{"compound": "MgPt2Si2", "space_group": "Cmcm, #63", "method": "MACE-MPA-0 (machine-learned potential)", "V/N [Å³/atom]": 16.8}
{"compound": "CaLiGa3", "space_group": "I-4m2", "system": "-4.5% uniaxial strain along [100]", "method": "hybrid DFT (HSE06)", "V/N [Å³/atom]": 19.5}
{"compound": "Cu2TiSe2Te", "space_group": "Imm2, #44", "method": "r2SCAN+rVV10", "V/N [Å³/atom]": 23.0}
{"compound": "Nb3B4", "space_group": "Immm, #71", "method": "PET-MAD-S 1.6 (machine-learned potential)", "V/N [Å³/atom]": 10.5, "expt.": "volume = 10.97 Å³/atom (diffraction)"}